PBEsol predicts that tetragonal CuAu₂In (P4/mmm) has a cell volume per atom of 16.6 Å3/atom.
HSE06 predicts that tetragonal MnAgAu₂S₄ (I-42m) has a cell volume per atom of 22.1 Å3/atom.
PBEsol predicts that tetragonal YV₂Ge₂ (I4/mmm) has a cell volume per atom of 16.9 Å3/atom.
LDA predicts that tetragonal Mo₂Ge₃ (I4/mmm) has a cell volume per atom of 14.6 Å3/atom.
vdW-DF-cx gives V6PtNi (Pm-3) a cell volume per atom of 13.0 Å3/atom.
PET-OMAD-S (machine-learned potential) gives BeZnPb2As4 (I-42m) a cell volume per atom of 24.6 Å3/atom.
HSE12s+SOC gives monoclinic magnesium metavanadate (C2/m) a cell volume per atom of 13.0 Å3/atom. Experimentally, it has a volume of 11.28 Å³/atom (diffraction).
HSE06 predicts that SiC (C2/m) has a cell volume per atom of 10.7 Å3/atom. As measured, SiC (R3m) has a volume of 10.36 Å³/atom (diffraction).
r²SCAN+D3(BJ)-ATM predicts that orthorhombic palladium(IV) fluoride (Fdd2) (+1.6% (001) biaxial strain) has a cell volume per atom of 12.4 Å3/atom. Experimentally, unstrained PdF4 (Fdd2) has a volume of 12.57 Å³/atom (diffraction).
HISS gives PtRuCuAl (P42/mmc) (remark: doubtful) a cell volume per atom of 13.3 Å3/atom.
r2SCAN gives orthorhombic Zr₂W₂C₃ (Imm2) a cell volume per atom of 12.9 Å3/atom.
r2SCAN predicts that rock-salt calcium monoselenide has a cell volume per atom of 26.1 Å3/atom.